Calculated properties

compound, space group, case, measured, functional, remark, result
HfTa2VO8, C222, at 3 GPa, -, r2SCAN, -, magnetic moment per atom 0.2 μB/atom
nickel dichloride (NiCl₂), "P2₁/c, monoclinic", -, -, r2SCAN+rVV10, -, arithmetic mean of the Voigt and Reuss shear moduli 11.84 GPa; VRH-averaged elastic modulus E 30.90 GPa; Poisson's ratio (Voigt–Reuss–Hill average) 0.305
Ni6ZnSn, P-6m2, -, -, MACE-MPA-0 (machine-learned potential), -, ΔE_f -0.1 eV atom⁻¹
La₂CoNiCu₂Si₄, "P4mm, tetragonal", (110) in-plane biaxial strain of -1.5%, -, PBEsol, -, strain energy E_s 4.603 meV atom⁻¹; mean in-plane stress (negative in compression) -3.074 GPa
Sn4HfS4Se6, P3m1, on the lattice of Sn4GeS4Se6, -, LDA, -, electron band mass 0.40 m₀
AlB2-type tungsten diboride, -, -, "WB2 (P63/mmc): bulk modulus 349 GPa (powder, ultrasonic)", MACE-MPA-0 (machine-learned potential), -, bulk modulus B 259 GPa
Ag₂Sc₂Te₃Se, "Pc, monoclinic", -, -, PBEsol, -, ΔE_f -0.7 eV atom⁻¹
Ba₂Lu₂O₅, "Ima2, orthorhombic", "(100)-plane biaxial strain: +1.5%, cell clamped out of plane", -, PBEsol, -, strain energy E_s 4.636 meV atom⁻¹; mean in-plane stress (negative in compression) 3.098 GPa
SnSiGeO₆, "P1, triclinic", (010) in-plane biaxial strain of +1.6%, -, rigid-ion Morse (force field), -, volume 17 A^3/atom
Bi₈TeSe₃P₂, "Pm, monoclinic", -, -, r2SCAN+D3(BJ), -, ΔE_f -0.1 eV atom⁻¹
wurtzite InP, P63mc, -, "InP (F-43m): highest zone-centre phonon 304 cm⁻¹ (at room temperature, by Raman scattering, on a single crystal)", LDA, without LO-TO splitting, maximum zone-center phonon frequency (no LO-TO splitting) 335 cm-1
Hg₃Zn₃Se₄Te₂, "P3m1, trigonal", (0001) in-plane biaxial strain of +1%, -, Stillinger-Weber (force field), -, volume 27 A^3/atom
Mg₃Ag₂P₂S, "P4/mmm, tetragonal", pressure: 16 GPa, -, WC, -, density of electronic states g(E) within roughly 0.2 eV on either side of the Fermi level 0.406 states/eV per atom
ZrMnZn₃Hg, "R3m, rhombohedral", +2.4% uniaxial deformation along [0001], -, PET-OMat-S (machine-learned potential), -, volume 17 A^3/atom
Ir₄HgGa₃, "P4/mmm, tetragonal", -, -, LDA, doubtful: it includes the strain energy of another functional's geometry, ΔE_f -0.2 eV atom⁻¹
Ba₂TaNbO₇, "Amm2, orthorhombic", -, -, SevenNet-l3i5 (machine-learned potential), -, volume 15 A^3/atom
HfTi₃O₈, "Cm, monoclinic", (100) in-plane biaxial strain of +2%, -, GW (G0W0@PBE), -, theoretical E_g^dir 4.133 eV
Nb2MoRu, P4/mmm, -, -, MACE-MPA-0 (machine-learned potential), -, ΔE_f -0.2 eV atom⁻¹
HfZrN₂O, "I4mm, tetragonal", -, -, HSE06, -, theoretical density 6.006 g cm⁻³; average nearest-neighbour interatomic distance 2.019 Å; lattice parameter along the a axis 3.984 Å; c-axis lattice parameter 10.93 Å; mean first-shell distance at the Zr site 1.958 Å
carbon disulphide (CS₂), "P4₂/mnm, tetragonal", (001) in-plane biaxial strain of +1.5%, -, LDA, doubtful, hole effective mass (harmonic mean over directions) 1.086 m₀
Ir₃AgCu₄, "Cm, monoclinic", (001) in-plane biaxial strain of +1%, -, PET-OMAD-S (machine-learned potential), -, strain energy E_s 2.635 meV atom⁻¹; mean in-plane stress (negative in compression) 3.105 GPa
CuGa₃As₂Se₂, "P-4m2, tetragonal", -, -, MACE-MPA-0 (machine-learned potential), -, arithmetic mean of the Voigt and Reuss shear moduli 28.56 GPa; VRH-averaged elastic modulus E 73.93 GPa; C11 108.5 GPa; C12 26.16 GPa; C13 47.97 GPa; C33 78.34 GPa
cubic strontium stannate, "Pm-3m, cubic", (111) in-plane biaxial strain of -1.5%, -, SG4, -, electron band mass 0.21 m₀
sodium pyrosilicate (Na₆Si₂O₇), "P2/c, monoclinic", using the Ag₆Si₂O₇ cell parameters, -, GW (G0W0@r2SCAN), -, theoretical E_g 5.9 eV
ZrNbC, "P-3m1, trigonal", pressure: 10 GPa, -, PBEsol, -, density of electronic states g(E) within roughly 0.4 eV on either side of the Fermi level 0.707 states/eV per atom
Cr₅B₃, "I4/mcm, tetragonal", pressure: 3 GPa, "Cr5B3 (Cr5B3 type, I4/mcm) at ambient pressure: a = 5.46 Å", r2SCAN, -, lattice parameter along the a axis 5.393 Å; c-axis lattice parameter 9.830 Å; theoretical density 6.793 g cm⁻³; average nearest-neighbour interatomic distance 2.070 Å; d_min(Cr–first shell) 2.139 Å; longest Cr bond length in the first coordination shell 2.246 Å
SeTe, C2/m, "+2% biaxial strain in the (001) plane, other dimensions held", -, HSE06+D3(BJ), -, density of electronic states g(E) within roughly 0.2 eV on either side of the Fermi level 0.238 states/eV per atom; Fermi velocity averaged over the Fermi surface 9.120 10⁵ m/s
U₂Zr, "P6/mmm, hexagonal", -, -, PET-MAD-S 1.6 (machine-learned potential), -, C44 23.40 GPa; Poisson's ratio (Voigt–Reuss–Hill average) 0.375; polycrystalline longitudinal elastic wave velocity v_l 2.979 km/s; polycrystalline transverse sound velocity 1.333 km/s; θ_D from elastic constants 162.9 K
Lu2ZnGe2, Immm, -, -, r2SCAN+SOC, -, density of electronic states g(E) within roughly 0.2 eV on either side of the Fermi level 0.603 states/eV per atom
SrCuGa, "P6₃/mmc, hexagonal", -, -, PBEsol, -, density of electronic states g(E) within roughly 0.2 eV on either side of the Fermi level 0.785 states/eV per atom
CaCoF₅, "C2/m, monoclinic", (001) in-plane biaxial strain of -3%, -, r2SCAN, -, longest Co bond length in the first coordination shell 1.908 Å; out-of-plane strain ε_⊥ for the (001) orientation 0.403 %
Ni₄CuAl₃, "Pmmm, orthorhombic", -, -, PBEsol, doubtful: it relaxed to a cell whose proportions differ from the given one's by over 8%, lowest optical-branch frequency at the BZ center (negative for an imaginary mode) 115.4 cm-1